* La<sub>3</sub>PtSn<sub>3</sub> [Pmmn]: r2SCAN mean atomic volume 29.8 Å³/atom
* C<sub>8</sub>FeN<sub>32</sub>Si<sub>15</sub> [P1]: r2SCAN mean atomic volume 13.1 Å³/atom
* K<sub>2</sub>S<sub>2</sub>Sn [P2<sub>1</sub>/c]: r2SCAN+rVV10 mean atomic volume 31.1 Å³/atom
* Mn<sub>2</sub>O<sub>8</sub>V<sub>3</sub> [Pca2<sub>1</sub>]: r2SCAN+U mean atomic volume 11.1 Å³/atom
* Co<sub>2</sub>Ge<sub>2</sub>Sr [I4/mmm]: r2SCAN mean atomic volume 17.9 Å³/atom
* Li4Bi2O5 [P-1]: r2SCAN mean atomic volume 12.9 Å³/atom
* Al<sub>4</sub>Mn<sub>3</sub> [Immm]: r2SCAN mean atomic volume 14.4 Å³/atom
* LiGe3Te4 [Cmmm]: r2SCAN+rVV10 mean atomic volume 25.2 Å³/atom
* pseudobrookite-type CoO<sub>5</sub>Ti<sub>2</sub>: r2SCAN+U+rVV10 mean atomic volume 11.4 Å³/atom
* Bi<sub>2</sub>OY<sub>2</sub> [C2/m]: r2SCAN+rVV10 mean atomic volume 25.6 Å³/atom
* Au<sub>4</sub>Cu<sub>3</sub> [I4/mmm]: r2SCAN mean atomic volume 15.0 Å³/atom
* GeS [Cmcm]: optB86b-vdW mean atomic volume 24.2 Å³/atom [measured: GeS (Pnma): volume 20.48 Å³/atom (diffraction)]